First-principles data

crystal & space group & experiment & theory & V/N [Å^3/atom] \\
\hline
LiV$_2$O$_5$ & Cmc2$_1$ & LiV2O5 (Cmcm): volume = 12.53 Å³/atom (diffraction) & r2SCAN+U & 12.5 \\
Ba$_3$W$_2$O$_9$ & R-3m & Ba3W2O9 (R-3c): volume = 14.77 Å³/atom (diffraction) & r²SCAN & 14.2 \\